Simulation summary

According to HSE06, ScY₂MgP [P4/mmm] has a ΔHf of -0.65 eV/atom.
At the PET-MAD-S 1.6 (machine-learned potential) level, InTa₃ [P4/mmm] shows a V/N of 18.7 Å³ per atom.
At the rev-vdW-DF2 level, MnP-type NiSi (ε = +2.25% along [010], all other strain components zero) shows a near-Fermi-level density of states (DOS, window half-width ≈ 0.2 eV) of 0.274 states/eV per atom, a strain energy of 4.339 meV atom⁻¹ and a σ_uniaxial (tensile > 0) of 5.317 GPa.
According to PBEsol, NbRh3In2 [P4/mmm] has a frequency of the lowest Γ-point optical mode (negative values denote imaginary frequencies) of 83.54 cm-1.
According to SevenNet-l3i5 (machine-learned potential), NbZrAs₂ [P6₃mc] has a ΔHf of -0.85 eV/atom.
At the r2SCAN level, TaAsO₅ [P4/nmm] shows a lattice constant a of 6.713 Å, a unit cell dimension c of 3.964 Å and a ρ_calc of 6.244 g/cm³.
According to PBEsol, NbCa₅O₆ [C2/m] (uniaxial [100] strain of -1.2%) has a maximum distance from Ca to its first-shell neighbors of 2.437 Å and an average Poisson strain of 0.315 %.
Measurements on Sn2S3 (Pnma) find a formation enthalpy of -254 kJ/mol (at 298 K, by Knudsen effusion). At the RPA@r2SCAN level, Sn₂S₃ [R3̄m] shows a ΔHf of -0.49 eV/atom.
At the PBEsol level, Mo₄HfSc [F4̄3m] (at 2.5 GPa) (remark: without LO-TO splitting) shows an ω_max(Γ) of 342 cm-1.
At the MS0 level, B₄P₂BiSb [P4̄m2] shows a V/N of 15.0 Å³ per atom.
According to r2SCAN, SnZn4Te2Se3 [Cm] has an average electron effective mass of 0.88 mₑ.
According to r2SCAN, La2Y2O4TeSe [Amm2] (+1% biaxial strain in the (001) plane) has a maximum distance from Y to its first-shell neighbors of 2.252 Å and a (001) out-of-plane strain of -0.623 %.
According to r2SCAN, TiRu2RhAl2 [Cmmm] has a near-Fermi-level density of states (DOS, window half-width ≈ 0.2 eV) of 0.352 states/eV per atom.
At the HSEsol+SOC level, La2IrRh [Fm-3m] shows a calculated VBM–CBM gap of 0.00 eV.
According to PBEsol, In₂CuPSe₂ [I4̄m2] (at 8 GPa) has a frequency of the lowest Γ-point optical mode (negative values denote imaginary frequencies) of 25.36 cm-1.
At the PBEsol level, Ca₂BaP₂ [P3̄m1] (uniaxial [112̄0] strain of +1.5%) shows a V/N of 29.9 Å³ per atom.
According to HSE06, CoCN₂ [P6₃/mmc] (ε_biax = -3% in the (0001) plane) has a near-Fermi-level density of states (DOS, window half-width ≈ 0.2 eV) of 0.246 states/eV per atom, a strain energy of 13.96 meV atom⁻¹ and a mean in-plane stress (negative in compression) of -8.933 GPa.
According to LDA, GaCd₂CuS₄ [I4̄] has a ΔHf of -0.68 eV/atom.
At the r2SCAN level, AuPt₂ [Fd3̄m] shows a calculated VBM–CBM gap of 0.00 eV.
According to BEEF-vdW, Al₃InAs₃Sb [P3m1] has a bulk modulus B0 of 55 GPa.
At the PET-OMat-S (machine-learned potential) level, MnTi₂B₆ [R3̄m] shows a V/N of 8.2 Å³ per atom.
According to PBEsol, ScY₃O [Pm3̄m] has a ΔHf of -1.20 eV/atom.
According to HSE06, NiAs-type AlAs [P6₃/mmc] (ε = +2% along [0001], all other strain components zero) has a near-Fermi-level density of states (DOS, window half-width ≈ 0.2 eV) of 0.171 states/eV per atom, a mean magnitude of the group velocity on the Fermi surface of 6.728 10⁵ m/s, a strain energy of 3.737 meV atom⁻¹ and a σ_uniaxial (tensile > 0) of 3.304 GPa.
Experimentally, AlAgO2 (Pna21) has an optical gap of 2.8 eV (give or take 0.1, at an unstated temperature, by diffuse reflectance, on a powder). At the B3PW91 level, AlAgO₂ [I4̄2d] shows a calculated VBM–CBM gap of 2.62 eV.